First-principles data

| formula | space group | system | theory | result | lab value |
|---|---|---|---|---|---|
| Al2GaN3 | P6_3mc, No. 186 | P = 12 GPa | M06-SX | calculated minimum direct energy gap 5.468 eV | Al2GaN3 (alloy, P63mc): band gap 4.87 eV (film, optical transmittance and reflectance) |
| 1T-SnSe2 | P-3m1, No. 164 | - | DD-r2SCANH | calculated minimum direct energy gap 2.004 eV | smallest direct gap 1.97 eV (CdI2 type, single crystal, 77 K, allowed direct transitions, optical absorption edge) |
| NiPtHf2Ge2 | R3m, No. 160 | - | LDA (VWN) | calculated minimum direct energy gap 1.280 eV | - |
| ZB InP | - | sheared by +5.4% between the [001] and [110] axes | vdW-DF-cx | calculated minimum direct energy gap 0.335 eV | InP (F-43m): band gap 1.3 eV (p-type) |
| ZnCd3SSe2Te | Cm | +3% uniaxial strain along [010] | HSE03 | calculated minimum direct energy gap 1.303 eV; total energy per atom referenced to zero strain 3.787 meV per atom; longitudinal stress in uniaxial tension (+) or compression (−) 1.436 GPa | - |
| AlGaHgS3Se | P1, No. 1 | (010)-plane biaxial strain: -3% | HISS | calculated minimum direct energy gap 2.945 eV | - |
| MgGeN2 | I-42d, No. 122 | - | B3PW91 | calculated minimum direct energy gap 4.306 eV | MgGeN2 (Pna21): band gap 4.28 eV (film, optical transmittance) |
| LiTiRhPb | F-43m | - | DSH | calculated minimum direct energy gap 1.804 eV | - |
| Bi2Ag2RbK3 | Pm, No. 6 | - | TASK | calculated minimum direct energy gap 2.258 eV | - |
| Cu3TlS2 | C2/m, No. 12 | - | r2SCAN0 | calculated minimum direct energy gap 2.256 eV | - |
| In3Al4Sb7 | R3m | - | vdW-DF-cx | calculated minimum direct energy gap 0.478 eV | - |
| Al3GaAsSb3 | R3m, No. 160 | - | M06-HF | calculated minimum direct energy gap 4.755 eV | - |
| HgAcO6I | P312, No. 149 | (10-10)-plane biaxial strain: +2% | HSE06 | calculated minimum direct energy gap 3.074 eV | - |
| Cu2CaSiSe4 | I-42m, No. 121 | keeping the CaCu2SiS4 lattice | HSE06 | calculated minimum direct energy gap 2.487 eV | - |
| LuNaO2 | R3m, No. 160 | keeping the NaScO2 lattice | PBEsol | calculated minimum direct energy gap 4.062 eV | - |
| Sn2Be2P3As | C2, No. 5 | (001)-plane biaxial strain: +1.2% | DD-r2SCANH | calculated minimum direct energy gap 1.711 eV | - |
| Al4PAs2Sb | R3m, No. 160 | - | PBE0 | calculated minimum direct energy gap 2.091 eV | - |
| rock-salt SrO | Fm-3m, No. 225 | +0.5% uniaxial deformation along [110] | r²SCAN | calculated minimum direct energy gap 3.837 eV | unstrained SrO (NaCl type, Fm-3m): smallest direct gap 5.79 eV (single crystal, 2 K, direct gap at X point) |
| Cd2HgSSe2 | P3m1 | - | HSE06 | calculated minimum direct energy gap 0.865 eV; directional harmonic mean hole mass ⟨1/m_h*⟩⁻¹ 0.201 mₑ | - |
| SnI2 | R-3m, No. 166 | - | HSE06 | calculated minimum direct energy gap 2.353 eV | SnI2 (layered 2H-PbI2 type (1T) monolayer, P-3m1): band gap 2.9 eV (monolayer, film, scanning tunnelling spectroscopy) |
| AlLiSe2 | I4/mcm, No. 140 | - | HSE06 | calculated minimum direct energy gap 3.733 eV | AlLiSe2 (Pna21): band gap 3.6 eV (powder, optical band gap) |
| Cd2MgBeTe4 | P-42m, No. 111 | (001)-plane biaxial strain: +0.8% | GLLB-SC | calculated minimum direct energy gap 2.532 eV | - |
| RhNaSSe | R3m, No. 160 | - | HSE06 | calculated minimum direct energy gap 1.975 eV | - |
| Fr2KLuI6 | Fm-3m | - | HISS | calculated minimum direct energy gap 4.859 eV | - |
| Sn3Pb3S4Se2 | P3m1, No. 156 | +1% uniaxial deformation along [0001] | HSE06 | calculated minimum direct energy gap 0.488 eV | - |
| TiGeO4 | Cmmm | +1.5% uniaxial strain along [001] | DSH | calculated minimum direct energy gap 3.683 eV | - |
| InSc3N4 | I4/mmm, No. 139 | P = 3 GPa | HSE06 | calculated minimum direct energy gap 1.789 eV | - |
| GaAuTi | F-43m, No. 216 | -3.6% (001) biaxial strain, out-of-plane dimension fixed | TPSSh | calculated minimum direct energy gap 1.242 eV | - |
| SnCaBaO4 | Cmcm, No. 63 | keeping the BaSrSnO4 lattice | TASK | calculated minimum direct energy gap 4.155 eV | - |
| GaClBr2 | P1, No. 1 | keeping the InClBr2 lattice | DD-RSH-CAM+SOC | calculated minimum direct energy gap 4.770 eV | - |
| CsC | Immm, No. 71 | - | DD-r2SCANH | calculated minimum direct energy gap 5.701 eV | - |
| CaZn2SO6 | R-3 | - | HSE06 | calculated minimum direct energy gap 4.734 eV | - |